Simulation summary

| crystal | symmetry | system | method | remark | result | experiment |
|---|---|---|---|---|---|---|
| hexagonal AgPbSr | P-62m | - | r2SCAN | - | density of states within about 0.2 eV of the Fermi level 0.416 states/eV per atom; shear modulus (Hill average) 20.35 GPa; Young's modulus (Hill average) 52.47 GPa; elastic constant C11 69.53 GPa; elastic constant C12 25.51 GPa; elastic constant C13 31.68 GPa | - |
| orthorhombic BFe | Pnma | FM spin arrangement | BLYP | - | density of states within about 0.2 eV of the Fermi level 0.788 states/eV per atom; spin polarisation near the Fermi level -75.98 %; largest spin moment on one atom 1.156 μB | BFe (Pnma): ordered moment 1.1 μB (for Fe, 4 K, magnetisation) |
| Rh5Ni2 | I4/mmm | at 6 GPa | PBEsol | - | density of states within about 0.2 eV of the Fermi level 1.532 states/eV per atom; largest spin moment on one atom 0.004 μB | - |
| orthorhombic AuFePd3 | Cmcm | - | HSE06 | - | density of states within about 0.2 eV of the Fermi level 0.314 states/eV per atom; spin polarisation near the Fermi level -31.55 %; largest spin moment on one atom 3.830 μB | - |
| monoclinic Nb7Ta3 | C2/m | biaxial ε_∥ = +1%, (010) plane | HSE06 | - | density of states within about 0.2 eV of the Fermi level 1.168 states/eV per atom | - |
| monoclinic FePd6Pt2 | C2/m | - | HSE06 | - | density of states within about 0.2 eV of the Fermi level 0.484 states/eV per atom; spin polarisation near the Fermi level -50.23 %; largest spin moment on one atom 3.826 μB | - |
| hexagonal close-packed Lu | - | -0.75% axial strain in the [11-20] direction | vdW-DF2 | - | density of states within about 0.2 eV of the Fermi level 1.797 states/eV per atom; mean Fermi velocity 2.804 10⁵ m/s; energy relative to the unstrained cell 0.458 meV/atom; uniaxial stress, positive in tension -0.571 GPa | - |
| tetragonal BaCuGa3 | I4mm | biaxial ε_∥ = +2.4%, (001) plane | LDA | - | density of states within about 0.2 eV of the Fermi level 0.451 states/eV per atom | - |
| orthorhombic Cu7Pt2 | Immm | - | optPBE-vdW | - | density of states within about 0.2 eV of the Fermi level 0.453 states/eV per atom | - |
| Ni | - | - | PBEsol | - | density of states within about 0.2 eV of the Fermi level 1.666 states/eV per atom; mean Fermi velocity 2.832 10⁵ m/s; spin polarisation near the Fermi level -80.31 %; shear modulus (Hill average) 107.5 GPa; Young's modulus (Hill average) 278.4 GPa; elastic constant C11 315.2 GPa | shear modulus 77 GPa (approximate), Young's modulus 199.5 GPa (fcc), C11 250 GPa (rounded values) |
| hexagonal PRuZr | - | biaxial ε_∥ = +1%, (11-20) plane | LDA | doubtful: the average over energy may be far from the value at the Fermi level itself, and can even change the other way | density of states within about 0.2 eV of the Fermi level 0.649 states/eV per atom | - |
| orthorhombic MoNbW5 | Fmm2 | biaxial ε_∥ = +1.5%, (001) plane | HSE06 | - | density of states within about 0.2 eV of the Fermi level 0.331 states/eV per atom; energy relative to the unstrained cell 11.10 meV/atom; mean in-plane stress, positive in tension 7.250 GPa | - |
| tetragonal Au2BaP2 | I4/mmm | - | LDA | - | density of states within about 0.2 eV of the Fermi level 0.216 states/eV per atom | - |
| orthorhombic AlBa3GeSn2 | Imm2 | - | HISS+SOC | - | density of states within about 0.2 eV of the Fermi level 0.445 states/eV per atom | - |
| tetragonal Al4Ta3 | I4/mmm | in the unit cell of Mo3Al4 | MS0 | - | density of states within about 0.2 eV of the Fermi level 0.654 states/eV per atom | - |
| trigonal Sc2Te | P-3m1 | - | LAK | - | density of states within about 0.2 eV of the Fermi level 0.980 states/eV per atom | - |